How well do first-principles methods describe C6H10N2Na2O10S2Zn (P21/c)?

Volume
- calculated, r2SCAN+rVV10: 10.12 Å³/atom
- experiment: 10.51 Å³/atom (296 K, diffraction)